Calculated properties

the tin cadmium zinc oxide SnCdZn2O4 (Pm) was studied in PW91, where its calculated Eg (direct) equals 1.349 eV.

the magnesium zinc cadmium oxide MgZn3Cd2O6 (Cm) (+1% biaxial strain parallel to (100)) was studied in PW91, where its calculated Eg (direct) equals 0.664 eV.

Ge5N8Sn (Pm) was studied in HSEsol, where its calculated Eg (direct) equals 2.634 eV.

In experiments on unstrained K2PdC2 (P-3m1), the smallest direct gap is 2.55 eV (powder, diffuse reflectance). Within GGA-PBE, the potassium palladium carbide K2PdC2 (P-3m1) (-2.25% equibiaxial strain in (10-10), other strain components zero) is found to have a calculated Eg (direct) of 1.206 eV.

Within HSE, the magnesium bismuth titanium oxide MgBi2TiO6 (R-3) (+0.5% biaxial strain parallel to (0001)) is found to have a calculated Eg (direct) of 3.689 eV.

PI3 (phosphorus(III) iodide) (R-3) (under an applied pressure of 2 GPa) was studied in HSE, where its calculated Eg (direct) equals 2.681 eV.

Within r²SCAN+rVV10, HfZrS4 (P2/m) (+1% biaxial strain in the (100) plane) is found to have a calculated Eg (direct) of 1.208 eV.

the strontium lead titanium oxide SrPbTi2O6 (P4/mmm) (+0.5% biaxial strain parallel to (001)) was studied in GGA-PBE, where its calculated Eg (direct) equals 1.996 eV.